DFT results

When 2H delafossite copper indium oxide (-3.6% biaxial strain in the (0001) plane, other dimensions held) is calculated with MACE-MPA-0 (machine-learned potential) (remark: without LO-TO splitting), the highest phonon wavenumber at q = 0 (without LO–TO splitting) is 696 1/cm. When unstrained CuInO2 (3-layer polytype, R-3m) is measured, the highest zone-centre phonon is 678 cm⁻¹ (powder, Raman).

We ran DFT-PBE on Zr2HfSiO8 in Cmm2, No. 35 (remark: without LO-TO splitting) and found that its highest phonon wavenumber at q = 0 (without LO–TO splitting) is 790 1/cm.

When ordered Si0.25Ge0.75 in P-6m2, No. 187 (+2% uniaxial strain along [1-100], other dimensions held) is calculated with MACE-MPA-0 (machine-learned potential) (remark: without LO-TO splitting), the highest phonon wavenumber at q = 0 (without LO–TO splitting) is 383 1/cm.

When B2 cobalt aluminide in Pm-3m, No. 221 (on the lattice of CoFe) is calculated with EAM (force field) (remark: without LO-TO splitting), the highest phonon wavenumber at q = 0 (without LO–TO splitting) is 363 1/cm.

When CSi9 in I-4 is calculated with DFT-PBE (remark: without LO-TO splitting), the highest phonon wavenumber at q = 0 (without LO–TO splitting) is 670 1/cm.

When BaSnO3 (barium tin oxide) in Pm-3m, No. 221 (on the lattice of SrSnO3) is calculated with DFT-PBEsol (remark: without LO-TO splitting), the highest phonon wavenumber at q = 0 (without LO–TO splitting) is 685 1/cm. Experimentally, BaSnO3 (cubic perovskite, Pm-3m) has a highest zone-centre phonon of 723 cm⁻¹ (single crystal, LO3 mode, flux-grown, far-IR spectroscopy).

We ran DFT-PBE on AlAs (aluminum arsenide) (at 6 GPa) (remark: without LO-TO splitting) and found that its highest phonon wavenumber at q = 0 (without LO–TO splitting) is 377 1/cm. When AlAs (zinc blende, F-43m) at ambient pressure is measured, the highest zone-centre phonon is 363 cm⁻¹ (Raman).

We ran DFT-PBE on TaVN2 (tantalum vanadium nitride) in Pmm2, No. 25 (-1% uniaxial strain along [100]) (remark: without LO-TO splitting) and found that its highest phonon wavenumber at q = 0 (without LO–TO splitting) is 630 1/cm.

We ran DFT-PBEsol on zinc-blende BeSe in F-43m (+2% uniaxial strain along [110]) (remark: without LO-TO splitting) and found that its highest phonon wavenumber at q = 0 (without LO–TO splitting) is 508 1/cm. As measured, BeSe (F-43m) has a highest zone-centre phonon of 501 cm⁻¹ (film, Raman scattering).

We ran PET-MAD-S 1.6 (machine-learned potential) on Au4InBi in R3 (+1.5% uniaxial strain along [0001]) (remark: without LO-TO splitting) and found that its highest phonon wavenumber at q = 0 (without LO–TO splitting) is 165 1/cm.

We ran PBE+D3(BJ) on In3GaSe3S in P3m1, No. 156 (+1.6% biaxial strain in the (0001) plane, other dimensions held) (remark: without LO-TO splitting) and found that its highest phonon wavenumber at q = 0 (without LO–TO splitting) is 266 1/cm.

We ran SevenNet-0 (machine-learned potential) on SbTaO4 in I-4m2, No. 119 (remark: without LO-TO splitting) and found that its highest phonon wavenumber at q = 0 (without LO–TO splitting) is 570 1/cm.

When the Ni-Ag compound NiAg in R-3m, No. 166 (+1.5% uniaxial strain along [0001]) is calculated with SevenNet-l3i5 (machine-learned potential) (remark: without LO-TO splitting), the highest phonon wavenumber at q = 0 (without LO–TO splitting) is 219 1/cm.

We ran GFN1-xTB (tight binding) on SnSi5 (tin silicide) in Imm2, No. 44 (at 0.5 GPa) (remark: without LO-TO splitting) and found that its highest phonon wavenumber at q = 0 (without LO–TO splitting) is 484 1/cm.

When HgZnSe2 in P3m1 is calculated with DFT-PBE (remark: without LO-TO splitting), the highest phonon wavenumber at q = 0 (without LO–TO splitting) is 195 1/cm.

We ran DFT-PBEsol on K2AuFeH6 (potassium gold iron hydride) in P4/mmm, No. 123 (remark: without LO-TO splitting) and found that its highest phonon wavenumber at q = 0 (without LO–TO splitting) is 1595 1/cm.